Computed values

indium antimonide-I by DFT-PBE => average volume per atom 36.4 Å^3/atom [experiment: volume 34.12 Å³/atom (diffraction)]
Mo<sub>2</sub>TiWTe<sub>8</sub> in P3m1 by DFT (LDA) => average volume per atom 24.6 Å^3/atom
H2CdSnO4 in Pm by DFT (LDA) => average volume per atom 9.7 Å^3/atom
ordered Sc$_{0.5}$Al$_{0.5}$N in P4/mmm, tetragonal, +1.6% biaxial strain in the (110) plane by DFT-r2SCAN => average volume per atom 10.3 Å^3/atom
ReRu$_3$ in P6$_3$/mmc, hexagonal, +1.5% biaxial strain in the (10-10) plane by PET-OMAD-S (machine-learned potential) => average volume per atom 13.9 Å^3/atom
VWN$_2$ in P$\bar{6}$m2, hexagonal by PET-OMAD-S (machine-learned potential) => average volume per atom 9.3 Å^3/atom
rock-salt SiC in Fm-3m by PET-OMat-S (machine-learned potential) => average volume per atom 8.4 Å^3/atom [experiment: SiC (R3m): volume 10.35 Å³/atom (diffraction)]
YSc$_2$AlN$_4$ in C2/m, monoclinic by DFT (LDA) => average volume per atom 11.1 Å^3/atom
Li$_2$TiTa in Pmm2, orthorhombic by SevenNet-l3i5 (machine-learned potential) => average volume per atom 17.3 Å^3/atom
AgO (silver(II) oxide) in P4$_2$/mmc, tetragonal, +0.75% biaxial strain in the (001) plane by DFT-PBEsol => average volume per atom 14.4 Å^3/atom [experiment: unstrained AgO (C2/c): volume 13.33 Å³/atom (diffraction)]
Sc$_2$SeTe$_2$ in P$\bar{6}$m2, hexagonal, -2% biaxial strain in the (0001) plane by DFT-PBE => average volume per atom 29.8 Å^3/atom
VFe$_3$N in P4/mmm, tetragonal, -1.5% biaxial strain in the (110) plane by DFT (LDA) (remark: doubtful) => average volume per atom 9.7 Å^3/atom